{"formula": "SrCu2Al", "sg": "C2/m", "xc": "DFT-HSE06", "calculated band gap [eV]": 0.00}
{"formula": "Mn", "sg": "R-3m", "case": "+1% biaxial strain in the (0001) plane", "xc": "DFT-HSE06", "calculated band gap [eV]": 0.00, "measured": "unstrained Mn (P4132): band gap = 0 eV (a metal, no gap)"}